CdTiSeO6 (space group P312, trigonal) by LDA → cell volume per atom 11.1 A^3/atom
Ca2NiAuN (space group P4/mmm, tetragonal) by SevenNet-l3i5 (machine-learned potential) (remark: without LO-TO splitting) → highest Γ-point phonon frequency 685 cm^-1
Lu2TaNbO8 (space group I-4, tetragonal) by r2SCAN → hole eff. mass (directional harmonic avg.) 2.044 mₑ, highest Γ-point phonon frequency of the simulation cell 816.1 cm^-1
CdLaYAl (space group F-43m) by MACE-MPA-0 (machine-learned potential) → Hill-averaged shear modulus G_H 26.40 GPa, Hill-averaged Young's modulus 67.56 GPa, second-order elastic constant C11 71.27 GPa, second-order elastic constant C12 40.89 GPa, second-order elastic constant C44 38.22 GPa, VRH Poisson's ratio 0.279
SrReF6 (space group R-3, rhombohedral) by LDA+SOC → maximum spin magnetic moment on a single atom 2.274 μB, maximum magnitude of the site-projected orbital moment 0.187 μB
AlBr2I (space group P6_3/mmc, hexagonal) by PET-OMat-S (machine-learned potential) → cell volume per atom 33.0 A^3/atom
YScB4 (space group Pmmm, orthorhombic), 1:1 superlattice by r²SCAN+D3(BJ)-ATM → formation energy per atom -0.77 eV per atom
B3 ZnO by WC → cell volume per atom 11.8 A^3/atom [measured: ZnO (P63mc): volume = 11.90 Å³/atom (298 K, diffraction)]